Within LDA, C18H12P4 in P-1 (at 1 GPa) is found to have an electron effective mass of 0.96 electron masses.

Within r2SCAN+SOC, C6H6Cl6FeO9Ru2 in P-1, #2 is found to have a calculated band gap of 1.21 eV.

Within vdW-DF-cx, VRuFe2 in P4/mmm is found to have a magnetic moment of 0.55 μB per atom.

Within r2SCAN, ordered Sr0.75Ca0.25O in Cmmm, #65 is found to have a transverse speed of sound in a polycrystal of 3.711 km/s and an elastic Debye temperature of 481.5 K.

RuLaBa2O6 in R-3, #148 (uniaxial strain ∥ [1-100]: +1.6%) was studied in r2SCAN (remark: doubtful: the cells may differ in a second way, such as a distortion that only some of them made, so their differences needn't come from the stated change), where its calculated band gap equals 0.97 eV.

Within PET-MAD-S 1.6 (machine-learned potential), Ga3InBSb5 in R3m, #160 is found to have a shear modulus (Hill average) of 30.51 GPa, a Young's modulus (Hill average) of 76.58 GPa, an elastic constant C11 of 92.63 GPa, an elastic constant C12 of 29.66 GPa, an elastic constant C13 of 27.54 GPa and an elastic constant C33 of 116.2 GPa.

BaSrZr2O6 in Fm-3m was studied in PET-OMAD-S (machine-learned potential), where its volume equals 14.4 Å³ per atom.

Within PBEsol, Ga3AlAg4Te8 in P1, #1 is found to have a lattice constant a of 7.483 Å, a lattice constant b of 8.158 Å, a lattice constant c of 8.311 Å, a density of 6.070 g/cm³ and a mean distance to the nearest neighbour of 2.664 Å.

Within r2SCAN+D3(BJ)-ATM, C7H6ClN3O4S2 in P1, #1 (under biaxial strain of +1.5% in the (001) plane) is found to have an energy relative to the unstrained cell of 0.376 meV/atom and a mean in-plane stress, positive in tension of 0.346 GPa.

Fe7Ge in Fm-3m, #225 was studied in SevenNet-l3i5 (machine-learned potential), where its formation energy equals -0.08 eV per atom.

NiLa2As in Pnma, #62 was studied in PBEsol (remark: without LO-TO splitting), where its highest zone-center phonon equals 189 cm⁻¹.

Zn2NF in Fd-3m was studied in PET-MAD-S 1.6 (machine-learned potential), where its volume equals 10.9 Å³ per atom.

Within r2SCAN, Y2ScGaN4 in Fmmm is found to have a hole mass (harmonic mean over directions) of 0.381 m_e and an energy relative to the Pmm2 order of 5.690 meV/atom.

ordered Mg0.5Cd0.5Te in P-4m2, #115 was studied in PBEsol+D3(BJ), where its bulk modulus equals 41 GPa.

MoTa2O8 in Cmm2, #35 was studied in r2SCAN, where its lattice constant a equals 3.792 Å, its lattice constant b equals 20.65 Å, its lattice constant c equals 3.895 Å, its density equals 6.380 g/cm³, its mean distance to the nearest neighbour equals 1.879 Å and its shortest distance from O to its first shell of neighbours equals 1.716 Å.

Within LDA, Co2Rh3Mo in P-6m2, #187 is found to have a magnetic moment of 0.68 μB per atom.

Within rVV10, C6H8As2 in P21/c is found to have a calculated smallest direct gap of 1.026 eV.

laitakarite (Bi4Se3) in R-3m, #166 (uniaxial strain ∥ [11-20]: +1.2%) was studied in GFN1-xTB (tight binding), where its volume equals 27.5 Å³ per atom. In the lab, unstrained Bi4Se3 (R-3m) shows a volume of 30.08 Å³/atom (diffraction).

V3Mo2 in R-3m was studied in PBEsol, where its elastic constant C33 equals 289.5 GPa, its elastic constant C44 equals 99.33 GPa, its Poisson's ratio (Hill average) equals 0.352, its longitudinal speed of sound in a polycrystal equals 6.334 km/s, its transverse speed of sound in a polycrystal equals 3.029 km/s and its elastic Debye temperature equals 422.4 K.

Within PBEsol, Zr4Ir4Si3Ge in Pm (-1.5% uniaxial strain along [100]) is found to have a density of states within about 0.4 eV of the Fermi level of 0.538 states/eV per atom, an energy relative to the unstrained cell of 2.940 meV/atom and a uniaxial stress, positive in tension of -3.918 GPa.

Within PBEsol, MoAu2O4 in Fd-3m, #227 is found to have a volume of 14.4 Å³ per atom.

Within HSE06, Cd4ZnSe3STe in C2 (C2 order with 50% unlike pairs) is found to have a volume of 28.2 Å³ per atom.

Al3CuNi4 in P4/mmm, #123 (fixed Ni4AuAl3 cell) was studied in r2SCAN, where its mean distance to the nearest neighbour equals 2.517 Å and its mean distance from the Cu site to its 12 nearest neighbours equals 2.625 Å.

U3Si in I4/mmm, #139 was studied in HSE06, where its density of states within about 0.2 eV of the Fermi level equals 1.087 states/eV per atom and its energy relative to the Pm-3m structure equals -41.38 meV/atom.

Within HSE06, OsLaRa2O6 in Fm-3m, #225 (under biaxial strain of +3% in the (001) plane) is found to have a calculated band gap of 1.87 eV.

Within PBEsol, BiCoLa4Sb in Amm2, #38 (uniaxial strain ∥ [100]: +1.5%) is found to have a volume of 29.0 Å³ per atom.

Sn2Ta2O7 in C2/m was studied in r2SCAN, where its mean distance from the Ta site to its 4 nearest neighbours equals 1.910 Å.

Within LDA, C5H3I2N in Fmm2, #42 (pressurized to 2 GPa) is found to have an electron effective mass of 0.70 electron masses.

Zn2Sb2O7 in C2/m was studied in r2SCAN50, where its calculated smallest direct gap equals 6.936 eV.

InAl2GaCo3 in C2/m, #12 (under biaxial strain of -1.5% in the (001) plane) was studied in r2SCAN, where its magnetic moment equals 0.17 μB per atom.

Zn2CdSeTe2 in P3m1, #156 was studied in LMBJ, where its electron effective mass equals 0.19 electron masses.

Within MS2, Pb3CdSSe3 in Imm2, #44 (Imm2-ordered, unlike-pair fraction 50%) is found to have an electron effective mass of 0.29 electron masses.